η-carbide-type Pt2Zr4O; r²SCAN; volume 17.6 Å³ per atom
BaRhCu2 (R3m); r²SCAN; volume 21.8 Å³ per atom
LaCuSe2 (P3m1); r2SCAN+rVV10; volume 25.2 Å³ per atom [lab value: LaCuSe2 (P21/c): volume = 23.06 Å³/atom (diffraction)]
PuKRb2F6 (#12); r2SCAN+U; volume 21.0 Å³ per atom
Y5In2O (Pnma); r²SCAN; volume 25.5 Å³ per atom
α-Fe2O5P; r2SCAN+U; volume 11.2 Å³ per atom [lab value: Fe2O5P (I41/amd): volume = 11.13 Å³/atom (17 K, diffraction)]
Ir2Zr2La (#139); r²SCAN; volume 22.8 Å³ per atom
CuK6Si2O8 (#2); r2SCAN+U; volume 16.9 Å³ per atom